Simulation summary

Task: estimate the PET-MAD, in a cluster expansion on structures that the potential relaxed and DFT didn't result for Al1 Mg1 Y1 in P-62m, No. 189 (pair: Al Mg) (remark: or higher).
Answer: temperature of full disorder by a learned potential's cluster expansion 4000 K

Q: What does HSE06 give for Rb2CuSbCl6 in Fm-3m?
A: The calculated least direct gap is 2.85 eV.

Q: What does r2SCAN+rVV10 give for Au4 Sr1 Zn1 in P-6m2, No. 187?
A: The share of sunlight that a flat surface absorbs is 26 %, the plasmonic quality −ε1/ε2 at 633 nm is 1.97, the reflectance at 633 nm is 78 %, the transmittance of daylight through a film 10 nm thick is 54 % and the contrast of the reflectance between polarisations at 633 nm is 22 points.

Q: What does G0W0@r2SCAN give for Ca2 Mg1 N2 in Cmc2<sub>1</sub>, No. 36?
A: The least direct gap by G0W0 from r2SCAN is 2.86 eV and the excess of the least direct gap over the band gap by G0W0 from r2SCAN is 0.00 eV.

Task: estimate the isotropic Eliashberg theory in PBEsol result for B2 ScPt.
Answer: superconducting temperature by isotropic Eliashberg theory 2.6 K

Q: What does r2SCAN give for Ba1 Ni2 P2 in I4/mmm, No. 139?
A: The density is 5.72 g/cm³, the energy above competing phases is -6 meV/atom, the cohesive energy is 4.51 eV/atom and the states at Fermi level is 0.66 per eV per atom.

Task: estimate the r2SCAN+rVV10 result for RbS3 in C2.
Answer: formation energy -0.6 eV per atom

Task: estimate the r2SCAN+rVV10 result for CsTa2O5F in Imma.
Answer: formation energy -3.1 eV per atom

Q: What does HSE06 give for wurtzite-derived Mg<sub>2</sub>SbN<sub>3</sub>?
A: The formation energy is -0.4 eV per atom.

Task: estimate the PBEsol, at 300 K with vibrations result for Cd1 Mg2 Pb2 Pd5 in I4/m, No. 87.
Answer: volume at 300 K with vibrations by PBEsol 17.54 Å³ per atom

Task: estimate the r2SCAN+rVV10, averaged at 300 K result for Cs1 Cu1 Te1 in P6<sub>3</sub>/mmc, No. 194.
Answer: mean hole mass 0.43 mₑ

Task: estimate the the Bethe-Salpeter equation (on r2SCAN's bands) result for F2 H2 O2 Si1 in P2<sub>1</sub>/c, No. 14 (gap: G0W0).
Answer: binding energy of the lowest singlet exciton by the Bethe-Salpeter equation 1.191 eV, height of the first bright exciton above the lowest singlet 0.000 meV, separation of the lowest singlet from the first that isn't dark 0.000 meV, total oscillator strength of the first bright exciton 0.20 per nm³, best-polarised oscillator strength of the first bright exciton 0.6 per nm³ and height of the lowest singlet exciton above the lowest triplet 288.6 meV

Q: What does LDA against the same mixture give for Ag1 Al1 in P2<sub>1</sub>3, No. 198 (compare: mixture)?
A: The energy in LDA above the mixture of its competing phases is 2 meV per atom.

Task: estimate the r2SCAN result for Ni15 P6 Rh5 Sc3 in R3m, No. 160.
Answer: density 7.99 g/cm³, energy above competing phases -10 meV/atom, cohesive energy 5.14 eV/atom and states at Fermi level 0.57 per eV per atom

Task: estimate the HSE06 result for Cd2 O6 Sb1 Sc1 in R-3, No. 148.
Answer: net magnetic moment 0.0 μB per atom

Task: estimate the r2SCAN result for Ge1 Th1 in Cmcm, No. 63.
Answer: volume 26 Å³ per atom
Experimentally, Ge1 Th1 (Fm-3m) has a volume of 27.45 Å³/atom (diffraction).

Task: estimate the HSE06 result for B1 F5 K2 in P2<sub>1</sub>/c, No. 14.
Answer: calculated band gap 8.3 eV

Q: What does vdW-DF-cx give for Cl1 Mo1 N1 in C2/m, No. 12?
A: The formation energy is -0.6 eV per atom.

Task: estimate the HSE06 result for S4 Sb1 Tl3 in I-43m, No. 217.
Answer: calculated band gap 1.9 eV

Q: What does r2SCAN give for B3 O8 Sc1 Si1 in P2<sub>1</sub>/c, No. 14?
A: The strongest infrared line between 770 and 1250 cm⁻¹ is 954 cm⁻¹, the share of the strongest infrared line between 770 and 1250 cm⁻¹ in the strength of all is 10 %, the strength of the strongest infrared line between 770 and 1250 cm⁻¹ is 1323 km/mol per formula unit and the strength per volume of all the infrared lines between 770 and 1250 cm⁻¹ is 85.15 km/mol per Å³.

Task: estimate the r2SCAN+rVV10 result for TaGe in Pnma.
Answer: density 12.81 g/cm³, cohesive energy 6.30 eV/atom and states at Fermi level 0.65 per eV per atom

Q: What does r2SCAN give for hexagonal VSi<sub>2</sub> (remark: the magnetic order is undecided)?
A: The largest atomic moment is 0.18 μB, the magnetisation is 0.06 T, the size of the spin polarisation at Fermi level is 16 % and the lead of parallel spins over the best other order is 1 meV per magnetic atom.

Task: estimate the r2SCAN+rVV10 result for I2 La1 Li3 S2 in R-3m, No. 166.
Answer: net magnetic moment 0.0 μB per atom

Task: estimate the optB86b-vdW result for PbBi2Te2Se2 in R-3m.
Answer: volume 32 Å³ per atom

Q: What does r2SCAN give for Hf2 S3 Zr3 in P-6m2, No. 187?
A: The net magnetic moment is 0.0 μB per atom.

Q: What does r2SCAN give for AcBi2O4Cl in P4/mmm?
A: The net magnetic moment is 0.0 μB per atom.

Q: What does r2SCAN give for B1 C4 Hg1 N4 in R-3, No. 148?
A: The electronic permittivity is 1.83, the lowest optical vibration at Γ is 15 cm⁻¹ and the highest vibration at Γ, with the longitudinal shift is 2343 cm⁻¹.

Q: What does r2SCAN give for F6 Ga1 K2 Li1 in P4/mmm, No. 123?
A: The volume is 13 Å³ per atom.

Q: What does r2SCAN give for MgZnNBr in I212121?
A: The formation energy is -0.8 eV per atom.

Task: estimate the a calculation of effective masses (r2SCAN on HSE06's structure, without spin-orbit coupling) result for alpha-AgGaO<sub>2</sub>.
Answer: hole mass in the lightest direction 0.95 mₑ, hole mass in the heaviest direction 1.15 mₑ, holes' distance to the next band at their edge 1.04 eV, electrons' least distance to the next band, among the states near their edge 4.55 eV and holes' least distance to the next band, among the states near their edge 0.94 eV

Task: estimate the PBE result for Ag1 La1 Sb2 in P4/nmm, No. 129.
Answer: net magnetic moment 0.0 μB per atom

Task: estimate the r2SCAN+rVV10 result for SrTiCl6 in R-3.
Answer: density 2.77 g/cm³, energy above competing phases 55 meV/atom and cohesive energy 4.07 eV/atom